First-principles data

Task: estimate the PBE+D3 result for ordered Ga0.5Al0.5Sb [R3m, no. 160] (+1% (0001) biaxial strain).
Answer: V/N 30.1 Å^3/atom

Task: estimate the DFT (PBE) result for AsTaO4 [Cmmm, no. 65] (initially P-1).
Answer: V/N 12.4 Å^3/atom

Task: estimate the MS2 result for ordered Cd0.5Zn0.5Te [P-4m2, no. 115] (+1.6% [001] uniaxial strain).
Answer: V/N 31.0 Å^3/atom

Q: What does PET-MAD-S 1.6 (machine-learned potential) give for Ti2InC [P63/mmc]?
A: The V/N is 15.0 Å^3/atom.

Task: estimate the MEAM (force field) result for B2 TiCo.
Answer: V/N 12.5 Å^3/atom

Q: What does SevenNet-0 (machine-learned potential) give for Sc6GaN7 [C2/m, no. 12]?
A: The V/N is 11.2 Å^3/atom.

Q: What does PET-MAD-S 1.6 (machine-learned potential) give for Ta2W3CN4 [Amm2, no. 38] (+0.5% [001] uniaxial strain)?
A: The V/N is 10.5 Å^3/atom.

Task: estimate the RPBE result for Pt3Ni3As2 [P-4m2, no. 115].
Answer: V/N 14.3 Å^3/atom

Task: estimate the SevenNet-l3i5 (machine-learned potential) result for Hf2ZrSnO8 [R3m, no. 160].
Answer: V/N 11.2 Å^3/atom

Task: estimate the DFT (PBEsol) result for Sn3SSe2 [Cmmm, no. 65].
Answer: V/N 25.6 Å^3/atom

Q: What does PET-OMat-S (machine-learned potential) give for ordered NiGe0.25Si0.75 [Pm, no. 6] (+3% (001) biaxial strain)?
A: The V/N is 12.8 Å^3/atom.

Q: What does DFT (PBE) give for Pb2ZrTiO6 [Pmm2]?
A: The V/N is 14.3 Å^3/atom.

Task: estimate the DFT (PBEsol) result for zincblende InAs (-3% (001) biaxial strain).
Answer: V/N 27.4 Å^3/atom
Experimentally, unstrained InAs (F-43m) has a volume of 27.79 Å³/atom (diffraction).

Q: What does DFT (PBE) give for NaYF4 [R-3m, no. 166] (P = 5 GPa)?
A: The V/N is 13.3 Å^3/atom.

Task: estimate the SevenNet-0 (machine-learned potential) result for chalcopyrite-type ZnSnP2 (-3% [001] uniaxial strain).
Answer: V/N 23.1 Å^3/atom

Task: estimate the DFT (PBEsol) result for Pd2Au3In2Sn3 [P2/m].
Answer: V/N 20.6 Å^3/atom

Task: estimate the DFT (PBE) result for antiperovskite Ni3ZnN.
Answer: V/N 10.7 Å^3/atom

Q: What does DFT (LDA) give for WPdSi [Cm, no. 8]?
A: The V/N is 14.0 Å^3/atom.

Task: estimate the DFT (LDA) result for GeBi2Sb2Te7 [P3m1, no. 156].
Answer: V/N 31.1 Å^3/atom

Task: estimate the rev-vdW-DF2 result for CrS2 [I-42d] (remark: doubtful: the cells may be in different spin or electronic states, so their differences needn't come from the stated change).
Answer: V/N 21.3 Å^3/atom

Q: What does PBE+rVV10L give for CdSnSb2 [P3m1, no. 156] (+2% [0001] uniaxial strain)?
A: The V/N is 36.0 Å^3/atom.

Q: What does rev-vdW-DF2 give for Ga4O [P-43m, no. 215]?
A: The V/N is 17.8 Å^3/atom.

Task: estimate the DFT (PBEsol) result for TeMoO6 [P4/mmm, no. 123] (remark: doubtful).
Answer: V/N 13.6 Å^3/atom

Q: What does DFT (PBEsol) give for Ni3Sn2Bi2 [Cm, no. 8] (P = 6 GPa)?
A: The V/N is 18.0 Å^3/atom.